First-principles data

Crystal & Space group & Case & Functional & Calculated E_gap [eV] & measured \\
\hline
rhombohedral LaBiAl2O6 & R32 & - & HSE06@PBE & 3.90 & - \\
VSiC2 & P3m1 & - & LAK & 0.00 & - \\
Ti2Mo2Co5Ni & P4/mmm & - & WC & 0.00 & - \\
SrSnPb2 & P4/mmm & at 0.5 GPa & LDA & 0.00 & - \\
fluorite-type PtGa2 & Fm-3m & - & LDA (VWN) & 0.00 & band gap = 0 eV (CaF2 type, a metal, no gap) \\
tetragonal YBiV2O8 & I-4 & - & RPBE & 2.47 & Bi0.5Y0.5VO4 (alloy, I41/amd): band gap = 2.7 eV (diffuse reflectance onset) \\
LiCuTi4S8 & F-43m & +1% uniaxial strain along [111] & WC & 0.00 & - \\
hexagonal Ti3C2Ge & P63/mmc & (0001) biaxial strain, ε = +1.2% & PBE & 0.00 & unstrained Ti3C2Ge (MAX phase, P63/mmc): band gap = 0 eV (a metal, no gap) \\
monoclinic InGaO3 & C2/m & - & PBE & 1.36 & band gap = 3.3 eV (β-Ga2O3 type, approximate) \\
tetragonal chalcocite (Cu2S) & - & +1% [110] uniaxial strain & PBE0 & 2.40 & Cu2S (P21/c): band gap = 1.2 eV (p-type) \\
rhombohedral KSbN2O8 & R-3 & (0001) biaxial strain, ε∥ = +3%, ε⊥ = 0 & PBEsol+D3(BJ) & 1.98 & - \\
trigonal LiAlS2 & P3m1 & (0001) biaxial strain, ε = +3% & HSE06 & 2.41 & - \\
B3 BeSe & - & - & GW (G₀W₀@LDA) & 3.65 & band gap = 4.3 eV (adamantine, 300 K) \\
monoclinic ordered GeS0.25Se0.75 & Pm & (001) biaxial strain, ε = -1.6% & HSE06@PBE & 0.97 & GeS0.25Se0.75 (alloy, Pnma): band gap = 1.27 eV (nanostructure, diffuse reflectance) \\
Li2LuBiS4 & C2/m & - & HSE06@PBE & 2.60 & - \\
orthorhombic PtPdSi2 & Pmn21 & (100) biaxial strain, ε = +1.6% & SCAN & 0.00 & - \\
tetragonal KLaSn2O6 & P4/mmm & +3% [001] uniaxial strain & HSE06@PBE & 2.94 & - \\
rhombohedral ordered Sn0.6Ge0.3Si0.1 & R3m & (0001) biaxial strain, ε = -0.8% & rSCAN & 0.00 & - \\
cubic PbTiO3 & - & under an applied pressure of 8 GPa & WC & 1.50 & - \\
monoclinic HfZrTi2O8 & C2/m & (100) biaxial strain, ε = +1% & HSE06 & 3.57 & - \\
SrCaTi2O6 & I-42m & +1.6% biaxial strain in the (001) plane & WC & 2.11 & - \\
tetragonal BeO & P42/mnm & (001) biaxial strain, ε∥ = +2%, ε⊥ = 0 & HSE06@PBE & 8.70 & unstrained BeO (P63mc): band gap = 10.59 eV (ground-state structure, not zinc-blende) \\
PbSe & - & sheet, +4.8% biaxial strain in its plane & HSE06@PBE & 1.88 & - \\
orthorhombic MgSeO4 & Cmcm & - & PBE+U & 3.16 & - \\